Simulation summary

compound, space group, system, method, remark, result, experiment
Cd₂SSe, No. 156, (0001) in-plane biaxial strain of -1.5%, MACE-MPA-0 (machine-learned potential), -, E(ε) − E(0) 3.075 meV/atom; avg. in-plane stress (+ = tension) -1.177 GPa, -
CuGaO2, P3m1, -, PBE, "doubtful: the average over energy may be far from the value at the Fermi level itself, and can even change the other way", density of states within about 0.2 eV of the Fermi energy 0.414 states/eV per atom, -
TaNbO5, C2/m, -3.6% uniaxial strain along [010], r2SCAN, -, hole effective mass (harmonic mean over directions) 1.755 m0; axial stress under uniaxial loading (tensile positive) -11.56 GPa, -
NbMo, No. 166, -, PBE, -, formation enthalpy 0.26 eV per atom, -
Pb, No. 229, -, PBEsol, -, mean atomic volume 29.8 Å³ per atom, Pb (Fm-3m): volume 30.33 Å³/atom (diffraction)
InGa₅N₆, No. 8, (001) in-plane biaxial strain of +4.5%, PET-OMAD-S (machine-learned potential), -, E(ε) − E(0) 42.05 meV/atom; avg. in-plane stress (+ = tension) 11.87 GPa, -
CsRbF2, R-3m, -, PBE+D3, -, calculated minimum direct band gap 5.507 eV, -
TaNbCo4, R-3m, -, MACE-MPA-0 (machine-learned potential), -, mean atomic volume 12.8 Å³ per atom, -
K2La2Ti3O10, I4/mmm, -, PBE, -, unit cell dimension a 3.908 Å; unit-cell edge length c 30.05 Å; D_calc 4.772 g/cm3; average nearest-neighbor distance 2.082 Å, "a = 3.877, c = 29.824 Å (Ruddlesden-Popper type)"
Bi₂FeAlO₆, No. 146, (0001) in-plane biaxial strain of +0.75%, LDA, doubtful, hole effective mass (harmonic mean over directions) 5.262 m0, -
zinc-blende ZnO, -, +3% axial strain in the [111] direction, Tersoff (force field), without LO-TO splitting, ω_max(Γ) 649 1/cm, "ZnO (P63mc): highest zone-centre phonon 552 cm⁻¹ (the silent B1 mode, at 10 K, by inelastic neutron scattering, on a single crystal)"
Mn₂SeTe, No. 8, -, PBEsol, -, hole effective mass (harmonic mean over directions) 1.643 m0; maximum local spin moment 4.012 μ_B, -